Simulation summary

When Rb2SnF6 [P-3m1] is calculated with r2SCAN, the calculated lowest direct bandgap is 6.165 eV.

When γ-GaSe [R3m] is calculated with HSE06@PBE, the calculated lowest direct bandgap is 1.704 eV. When GaSe (R3m) is measured, the band gap is 2.0 eV.

We ran HSE06@PBE on a nanosheet of CdBrI [P3m1] (2 monolayers) and found that its calculated lowest direct bandgap is 3.071 eV.

We ran PBEsol on a (11-20) slab of Al3P2As [P3m1] (9.8 Å slab) and found that its calculated lowest direct bandgap is 0.981 eV.

When a (11-20) slab of PbAl2HfO6 [P-3m1] (5.2 Å slab) is calculated with LDA, the calculated lowest direct bandgap is 2.053 eV.

When a sheet of BiSbS3 [R3m] (1 layer) is calculated with HSE06@PBE, the calculated lowest direct bandgap is 1.697 eV.

We ran LDA on a nanosheet of ordered MoS1.5Se0.5 [Cm] (2 monolayers) and found that its calculated lowest direct bandgap is 1.234 eV.

We ran HSE06@PBE on a (10-10) slab of InAlO3 [P63/mmc] (11.3 Å slab) and found that its calculated lowest direct bandgap is 3.002 eV.

When a (010) slab of ordered GeS0.5Te0.5 [Cm] (6.0 Å slab) is calculated with LDA, the calculated lowest direct bandgap is 0.692 eV.

When a nanosheet of BiSbTe3 [R3m] (3 monolayers) is calculated with PBE+D3, the calculated lowest direct bandgap is 0.369 eV.

When a nanosheet of HfPtS4 [P2/m] (3 monolayers) is calculated with HSE06@PBE, the calculated lowest direct bandgap is 1.923 eV.

When a (100) slab of Si2CGe [Pmn21] (6.6 Å slab) is calculated with PBE+D3(BJ), the calculated lowest direct bandgap is 0.703 eV.

We ran HSE03 on a nanosheet of GeBi2Se4 [R3m] (layer number N = 1) and found that its calculated lowest direct bandgap is 0.700 eV.

When a nanosheet of ordered W0.5Mo0.5Se2 [Cm] (layer number N = 1) is calculated with optB88-vdW, the calculated lowest direct bandgap is 1.528 eV. In experiments on bulk W0.5Mo0.5Se2 (alloy, P63/mmc), the smallest direct gap is 1.6 eV (80 K, reflectance).

We ran PBEsol on a (110) slab of ordered YSc0.5In0.5N2 [P4mm] (11.9 Å slab) and found that its calculated lowest direct bandgap is 0.935 eV.

We ran LDA on a film with its surfaces parallel to the (110) planes of CdSe (film thickness ~13 Å) and found that its calculated lowest direct bandgap is 0.905 eV.

We ran HSE06 on a nanosheet of 3R-WS2 [R3m] (5 monolayers) and found that its calculated lowest direct bandgap is 2.159 eV. Experiment gives bulk WS2 (3R, R3m) a smallest direct gap of 2.06 eV (77 K, A exciton transition energy, exciton binding not added).

When a (010) slab of SnGeSb2Te5 [Cm] (6.1 Å slab) is calculated with PBEsol, the calculated lowest direct bandgap is 0.686 eV.

When the (11-20) surface of InGaNAs [P3m1] (7.2 Å film) is calculated with RPBE, the calculated lowest direct bandgap is 0.535 eV.

When LiPS3 [C2/m] is calculated with PBE0@PBE, the calculated lowest direct bandgap is 3.912 eV.

We ran HSE06 on the (010) surface of SnGe2Te3 [Cm] (6.5 Å film) and found that its calculated lowest direct bandgap is 1.083 eV.

When a (100) slab of ordered Ga0.8Al0.2As [Imm2] (8.1 Å slab) is calculated with HSE06@PBE, the calculated lowest direct bandgap is 1.689 eV. In the lab, Ga0.8Al0.2As (alloy, F-43m) shows a band gap of 1.7 eV (film, host layers of quantum well solar cell).

We ran HSE06 on Y2Sc2InN5 [C2/m] and found that its calculated lowest direct bandgap is 2.315 eV.

When a nanosheet of WSSe [P-3m1] (4 monolayers) is calculated with PBE, the calculated lowest direct bandgap is 1.744 eV. In the lab, WSSe (alloy, P63/mmc) shows an optical gap of 1.77 eV (1 layer, micro-photoluminescence peak).

We ran HSE06 on a (110) slab of beta-SiC (H-capped slab of thickness 6.2 Å) and found that its calculated lowest direct bandgap is 3.441 eV. When bulk SiC (3C, F-43m) is measured, the smallest direct gap is 6.0 eV (298 K).

We ran PBE on a nanosheet of ZrSSe [P63mc] (2 monolayers) and found that its calculated lowest direct bandgap is 0.914 eV.

When a (11-20) slab of InGaAlAs3 [P3m1] (6.2 Å slab) is calculated with HSE06, the calculated lowest direct bandgap is 1.274 eV.

We ran r2SCAN on CsSbF6 [R-3] and found that its calculated lowest direct bandgap is 6.296 eV.

We ran HSE03 on a sheet of Sb2Se2Te [R-3m] (3 layers) and found that its calculated lowest direct bandgap is 0.524 eV.

We ran GLLB-SC on ordered ZnSe0.5S0.5 [Pmn21] and found that its calculated lowest direct bandgap is 2.841 eV.

When a (010) slab of CaV2O6 [C2/m] (7.3 Å slab) is calculated with PBEsol, the calculated lowest direct bandgap is 2.811 eV.

We ran PBE0@PBE on a (11-20) slab of ordered CdS0.5Te0.5 [R3m] (6.7 Å slab) and found that its calculated lowest direct bandgap is 2.909 eV.